* WPBi (Pmn2_1, orthorhombic): DFT-PBEsol mean density of states in a window of roughly ±0.2 eV centred on E_F 0.557 states/eV per atom
* Ta2CrN3 (P-62m, hexagonal), at 12 gigapascals: LAK magnetic moment 0.27 μB/atom
* Sn2GeSi7 (Cm), +2% biaxial strain in the (010) plane: DFT-PBE E_strained − E_unstrained 9.100 meV/atom, avg. in-plane stress (+ = tension) 3.080 GPa
* GdCo3B2 (P6/mmm, hexagonal), +3% strain applied along the [0001] axis: SevenNet-l3i5 (machine-learned potential) average volume per atom 11.1 Å³/atom [experimental value: unstrained GdCo3B2 (P6/mmm): volume = 11.29 Å³/atom (diffraction)]